DFT results

crystal & symmetry & case & functional & remark & atomic volume [Å³/atom] & experimental value \\
\hline
La$_{2}$RbCsO$_{4}$ & #187 & +1.5% biaxial strain in the (0001) plane & TM & - & 21 & - \\
PtSnS$_{2}$Se$_{2}$ & #187 & - & r2SCAN+rVV10 & - & 22 & - \\
Al$_{4}$GaNAs$_{4}$ & #44 & at 6 GPa & PBEsol & - & 19 & - \\
antifluorite potassium telluride & - & +1.5% uniaxial strain along [001] & SCAN & - & 45 & unstrained K2Te (Fm-3m): volume = 45.15 Å³/atom (diffraction) \\
Ga$_{2}$AlCuLa & #42 & - & HSE06 & - & 19 & - \\
Al$_{2}$CuHf & #12 & - & HSE06 & - & 16 & - \\
Cd$_{2}$Mg$_{2}$S$_{3}$Se & #156 & - & PET-OMat-S (machine-learned potential) & - & 25 & - \\
Cu$_{2}$AgTi & #225 & - & PBEsol & - & 14 & - \\
AuLa$_{2}$Sb & #123 & - & PET-OMat-S (machine-learned potential) & - & 29 & - \\
Pb$_{3}$Si & #51 & - & SevenNet-l3i5 (machine-learned potential) & doubtful: it relaxed to a cell whose proportions differ from the given one's by over 8% & 37 & - \\
anatase TiO2 & I41/amd & +0.5% uniaxial strain along [110] & GFN1-xTB (tight binding) & - & 10 & unstrained TiO2 (I41/amd): volume = 12.01 Å³/atom (diffraction) \\
NaLiMgSe2 & I-4m2 & - & vdW-DF-cx & - & 24 & - \\
Hf2NbTe6 & P-31m & - & rVV10 & - & 30 & - \\
lithium monosilicide (LiSi) & #156 & - & r2SCAN+D3(BJ) & - & 17 & LiSi (I41/a): volume = 15.70 Å³/atom (293 K, diffraction) \\
NiAg5 & Cmmm & - & r2SCAN & - & 16 & - \\
WPt3 & Pm-3m & - & PBEsol & - & 15 & - \\